Simulation summary

MoW in C2/m, ε_[010] = +1.5%, uniaxial; PET-OMAD-S (machine-learned potential); E_strained − E_unstrained 2.867 meV/atom; axial stress under uniaxial loading (tensile positive) 4.001 GPa
MoReS3Se in P3m1; r2SCAN+rVV10; DOS within ~0.2 eV of E_F 0.403 states/eV per atom
gallium(III) nitride, (11-20)-plane biaxial strain: +2.4%; DFT-PBE; E_strained − E_unstrained 15.31 meV/atom; mean in-plane stress σ_∥ (positive = tensile) 8.341 GPa
SbI3Cl8 in P-1; PBE+D3(BJ); longest I bond length in the first coordination shell 2.918 Å
Y2C2IBr, isolated sheet, uniaxially strained by +2% along a shortest lattice vector, transverse dimensions unchanged; DFT-PBE; DOS within ~0.2 eV of E_F 0.306 states/eV per atom; E_strained − E_unstrained 2.150 meV/atom; uniaxial stress (tension positive) 1.875 N/m
CrMgF5 in C2/c; PBE+U; maximum local spin moment 2.900 μ_B
AlGaIn2Se6 in Cm; PBE+D3; hole effective mass (harmonic mean over directions) 0.931 m0
NbSi7C8 in P3m1; SevenNet-l3i5 (machine-learned potential); bulk modulus 202 GPa
CoBaOSe in Cmcm, +2.4% biaxial strain in (001), no Poisson relaxation; DFT-PBEsol; mean distance to the closest neighbouring atom 2.292 Å; shortest Se–neighbor distance in the first coordination shell 2.443 Å; longest Se bond length in the first coordination shell 2.443 Å
Sn3GeSi2N8 in Pm, (100)-plane biaxial strain: -0.75%; DFT-r2SCAN (remark: doubtful); hole effective mass (harmonic mean over directions) 1.577 m0
B1 niobium(IV) carbide; DFT-PBE; DOS within ~0.2 eV of E_F 0.372 states/eV per atom; Fermi velocity averaged over the Fermi surface 7.988 10⁵ m/s; shear modulus (VRH average) 203.1 GPa; VRH-averaged elastic modulus E 497.7 GPa; second-order elastic constant C11 662.2 GPa; second-order elastic constant C12 121.7 GPa [experimental value: shear modulus = 188 GPa (B1, 300 K), Young's modulus = 580 GPa, C11 = 620 GPa (rock salt, single crystal), C12 = 200 GPa (rock salt, single crystal)]
MgCdCl4, sheet; DFT-PBEsol; ionization energy 7.87 eV
Sn2VS6 in P-3m1, ε_[0001] = +3%, uniaxial; rev-vdW-DF2; DOS within ~0.2 eV of E_F 0.293 states/eV per atom; spin polarization P close to the Fermi level 90.34 %; maximum local spin moment 1.126 μ_B; E_strained − E_unstrained 1.097 meV/atom; axial stress under uniaxial loading (tensile positive) 0.746 GPa
2H-silicon carbide in P63mc, (0001)-plane biaxial strain: -1.5%; GFN1-xTB (tight binding); calculated band gap 2.50 eV [experimental value: unstrained SiC (2H, P63mc): band gap = 3.2 eV]
WC-type NbN in P-6m2, on the lattice of WN; PET-MAD-S 1.6 (machine-learned potential); shear modulus (VRH average) 235.6 GPa; VRH-averaged elastic modulus E 565.4 GPa; second-order elastic constant C11 595.9 GPa; second-order elastic constant C12 169.2 GPa; second-order elastic constant C13 152.9 GPa; second-order elastic constant C33 689.6 GPa [experimental value: unstrained NbN (hexagonal epsilon-NbN, P63/mmc): shear modulus = 200.5 GPa (ceramic, 300 K, ultrasonic interferometry); unstrained NbN (ε, hexagonal, P63/mmc): Young's modulus = 480 GPa]
Ga2FeHf6 in P-62m; PET-OMat-S (machine-learned potential); volume 19.3 Å3/atom
HfN in P63/mmc; DFT-PBEsol (remark: doubtful); cell length c 5.642 Å
MoReO6 in P4/mmm; PET-MAD-S 1.6 (machine-learned potential); volume 13.4 Å3/atom
GaB3N2As2 in P3m1; rev-vdW-DF2; volumetric mass density 4.469 g/cm^3; mean distance to the closest neighbouring atom 1.828 Å; a-axis lattice constant 3.216 Å; cell length c 11.61 Å; mean bond length between the As site and its 3 nearest neighbours 1.905 Å
MnSrS3 in P63mc; DFT-PBE; magnetic moment per atom 0.59 μB/atom
BaAlS2F in P4/mmm; PET-MAD-S 1.6 (machine-learned potential); lowest Γ-point phonon frequency excluding acoustic modes (imaginary reported as negative) -128.3 cm⁻¹
ZrHfN2 in P4mm, (001)-plane biaxial strain: +2%; DFT-PBEsol; volume 11.9 Å3/atom
PdIr2 in I4/mmm, uniaxial [001] strain of -3%, laterally clamped; SCAN; DOS within ~0.2 eV of E_F 1.099 states/eV per atom
ReW2NbS8 in P3m1; PBE+D3(BJ); volume 17.6 Å3/atom